When TaSi2 (P6422) is measured, the volume is 14.47 Å³/atom (diffraction). Within AM05, C40 TaSi2 is found to have a mean atomic volume of 14.2 A^3/atom.
Experiment gives TiH2 (Fm-3m) a volume of 7.25 Å³/atom (diffraction). Within PBE+D3, delta-TiH2 (space group Fm-3m) is found to have a mean atomic volume of 6.9 A^3/atom.
Experimentally, Ni2Si (Pnma) has a volume of 10.87 Å³/atom (diffraction). Within rVV10, Ni2Si (space group Pnma) is found to have a mean atomic volume of 11.2 A^3/atom.
Within DFT-r2SCAN, ScSI (space group Pmmn) is found to have a mean atomic volume of 31.1 A^3/atom.
In the lab, Sn2Mn (I4/mcm) shows a volume of 20.13 Å³/atom (diffraction). Within AM05, Sn2Mn (space group I4/mcm) is found to have a mean atomic volume of 18.6 A^3/atom.
Measurements on Na3Sb (P63/mmc) find a volume of 29.48 Å³/atom (diffraction). hexagonal Na3Sb was studied in LAK, where its mean atomic volume equals 29.2 A^3/atom.
Experiment gives InBiBa2Se5 (Cmc21) a volume of 30.29 Å³/atom (293 K, diffraction). InBiBa2Se5 (space group Cmc2_1) was studied in r2SCAN+D3, where its mean atomic volume equals 30.4 A^3/atom.
Measurements on Cr5TlSe8 (C2/m) find a volume of 20.76 Å³/atom (diffraction). Within r2SCANh, Cr5TlSe8 (space group C2/m) is found to have a mean atomic volume of 21.8 A^3/atom.
Experimentally, ZnCu2GeSe4 (I-42m) has a volume of 21.73 Å³/atom (diffraction). kesterite ZnCu2GeSe4 was studied in revPBE, where its mean atomic volume equals 23.2 A^3/atom.
As measured, ZnNa2Ge2Se6 (I4/mcm) has a volume of 25.62 Å³/atom (293 K, diffraction). Within DFT-PBE, ZnNa2Ge2Se6 (space group I4/mcm) is found to have a mean atomic volume of 27.7 A^3/atom.
Experimentally, IrSe2 (Pnma) has a volume of 19.35 Å³/atom (diffraction). Within rev-vdW-DF2, IrSe2 (space group Pnma) is found to have a mean atomic volume of 19.9 A^3/atom.
As measured, OsO4 (C2) has a volume of 16.43 Å³/atom (diffraction). Within PET-MAD (a learned potential that was trained on r2SCAN), at its own relaxed structure and not DFT's, OsO4 (space group C2/c) is found to have a mean atomic volume of 16.6 A^3/atom.
In experiments on Al2BeO4 (Pnma), the volume is 8.16 Å³/atom (diffraction). Al2BeO4 (space group Pnma) was studied in revTPSS, where its mean atomic volume equals 8.2 A^3/atom.
When BiNbO4 (Pnna) is measured, the volume is 13.83 Å³/atom (diffraction). Within HSEsol, BiNbO4 (space group Pnna) is found to have a mean atomic volume of 13.5 A^3/atom.
Experimentally, NiGd (Cmcm) has a volume of 20.62 Å³/atom (diffraction). NiGd (space group Cmcm) was studied in revPBE+D3, where its mean atomic volume equals 19.3 A^3/atom.
Within r2SCAN+rVV10, tetragonal CsAuBr3 perovskite (space group I4/mmm) is found to have a mean atomic volume of 33.2 A^3/atom.
In experiments on Mn2SiO4 (Pnma), the volume is 11.62 Å³/atom (diffraction). Within revPBE, alpha-Mn2SiO4 is found to have a mean atomic volume of 12.1 A^3/atom.
Within vdW-DF3-opt2, zinc-blende BSb is found to have a mean atomic volume of 18.1 A^3/atom.
Fe2P-type Pt2Ge (space group P-62m) was studied in optB86b-vdW, where its mean atomic volume equals 15.5 A^3/atom.
As measured, BaBr2 (Pnma) has a volume of 33.90 Å³/atom (diffraction). orthorhombic BaBr2 (space group Pnma) was studied in vdW-DF2, where its mean atomic volume equals 37.0 A^3/atom.
Measurements on CdSe (P63mc) find a volume of 28.05 Å³/atom (diffraction). Within r2SCAN+D4, hexagonal CdSe is found to have a mean atomic volume of 28.5 A^3/atom.
Experimentally, MnS (F-43m) has a volume of 21.95 Å³/atom (diffraction). zinc-blende MnS was studied in revTPSS, where its mean atomic volume equals 20.6 A^3/atom.
Measurements on VNaSi2O6 (C2/c) find a volume of 10.70 Å³/atom (diffraction). VNaSi2O6 pyroxene was studied in DFT-HSE06, where its mean atomic volume equals 10.7 A^3/atom.
Experiment gives TaCl4 (C2/m) a volume of 24.57 Å³/atom (diffraction). TaCl4 (space group C2/m) was studied in DFT (LDA), where its mean atomic volume equals 22.6 A^3/atom.